Compound & Space group & Case & Functional & Remark & Result & lab value \\
\hline
tetragonal NpPd2Si2 & #139 & biaxial ε∥ = +2.4%, (110) plane & HSE06 & not the ground state; doubtful: the result may have an error that comes from the set-up or the analysis & largest spin moment on one atom 3.771 μB & - \\
rhombohedral Cu2Cr3TaS8 & #166 & ↑↑↓ & HISS & - & largest spin moment on one atom 2.767 μB; energy relative to the parallel start 26.34 meV per Cr atom & - \\
orthorhombic RbB2VO6 & #31 & - & r²SCAN & - & largest spin moment on one atom 0.000 μB & - \\
tetragonal NdBi2O4Cl & #123 & - & BEEF-vdW & - & largest spin moment on one atom 2.859 μB & - \\
BaLaNiSbO6 & Cm & at 2 GPa & PBE0-1/3 & - & largest spin moment on one atom 1.775 μB & - \\
triclinic C4H24Cl2N8NiO8Se4 & #2 & - & MGGAC & - & largest spin moment on one atom 1.658 μB & - \\
double perovskite Sc2MnNiO6 & - & - & HSE06 & - & largest spin moment on one atom 3.016 μB & - \\
rhombohedral YCuF6 & #148 & - & LDA+U & - & largest spin moment on one atom 1.198 μB & - \\
cubic double perovskite Sr2CrTaO6 & - & spin-polarized, FM & HSE06 & - & largest spin moment on one atom 2.802 μB & - \\
C32H22CuN8O4S4 & P1 & at 2 GPa & B1WC & - & largest spin moment on one atom 0.385 μB & - \\
tetragonal Hf2CoN2 & #139 & - & PBEsol+SOC & doubtful & largest spin moment on one atom 0.230 μB & - \\
monoclinic Sr2CuN2O8 & #12 & - & rSCAN & - & largest spin moment on one atom 0.606 μB & - \\
monoclinic RhSeSO8 & #8 & - & SCAN+rVV10 & - & largest spin moment on one atom 0.538 μB & - \\
orthorhombic LaMn2SiN & #63 & uniaxial strain ε = -1.5% along [100] & GGA-PBEsol & - & largest spin moment on one atom 1.918 μB & - \\
cubic ordered PuSe0.25S0.75 & #221 & ε_biax = +2.4% in the (001) plane, all other strains zero & HSEsol & - & largest spin moment on one atom 5.165 μB & - \\
orthorhombic Cs2RbMnO4 & #44 & ↑↑↓ & PBEsol+U & - & largest spin moment on one atom 1.918 μB; energy relative to the parallel start 0.737 meV per Mn atom & - \\
tetragonal Li2MnSnSe4 & #82 & biaxial ε∥ = -1.5%, (110) plane & HSE06 & - & largest spin moment on one atom 4.457 μB & - \\
CdSr2MnO5 & Immm & - & r²SCAN & not the ground state & largest spin moment on one atom 2.743 μB & - \\
trigonal CrSCl & #156 & P = 2 GPa & LDA & - & largest spin moment on one atom 2.672 μB; magnetocrystalline anisotropy (positive for an easy axis) 0.022 meV/atom; magnetocrystalline anisotropy per volume (positive for an easy axis) 0.209 MJ/m³; orbital moment of the most magnetic element -0.020 μB & - \\
hexagonal CoO & #186 & - & r²SCAN+SOC & not the ground state & largest spin moment on one atom 2.559 μB; largest orbital moment on one atom, in size 0.089 μB & CoO (Fm-3m): ordered moment 3.98 μB (for Co, at a low temperature) \\
cubic Cr2AgSe4 & #227 & ↑↑↓↓ & HSE06 & - & largest spin moment on one atom 3.044 μB & - \\
triclinic K2Cr2B2O7 & #1 & - & r²SCAN & - & largest spin moment on one atom 2.950 μB & - \\
triclinic C5H10N2NiO8 & #2 & - & r²SCAN+rVV10+SOC & - & largest spin moment on one atom 1.702 μB; largest orbital moment on one atom, in size 0.080 μB & - \\
tetragonal HoBi2O4I & #123 & - & DD-PBE0 & - & largest spin moment on one atom 3.910 μB & - \\
trigonal CaFeTeO6 & #149 & spin-parallel state & PBEsol+SOC & - & largest spin moment on one atom 1.678 μB; largest orbital moment on one atom, in size 0.106 μB & - \\
BaCaCo2O8 & C2 & - & HSE06 & - & largest spin moment on one atom 0.983 μB & - \\
rhombohedral RbCeS2 & #166 & +6.75% shear, axes [11-20] and [0001] & HSE06 & - & largest spin moment on one atom 0.983 μB & - \\
rhombohedral NiGeO3 & #155 & R32 ordering, 88% unlike pairs & Hartree-Fock & not the ground state & largest spin moment on one atom 1.890 μB & - \\
C4H12Br4FeP & F-43m & at 2 GPa & LDA & - & largest spin moment on one atom 3.543 μB & - \\
VInSbF6 & P3 & spins parallel & GGA-PBEsol & - & largest spin moment on one atom 2.121 μB & - \\
MnCN2 & P-6m2 & - & LDA & - & largest spin moment on one atom 4.269 μB & - \\
triclinic C10H14FeN4O12 & #2 & P = 8 GPa & rVV10 & doubtful: two programs disagree under rVV10 & largest spin moment on one atom 3.518 μB & - \\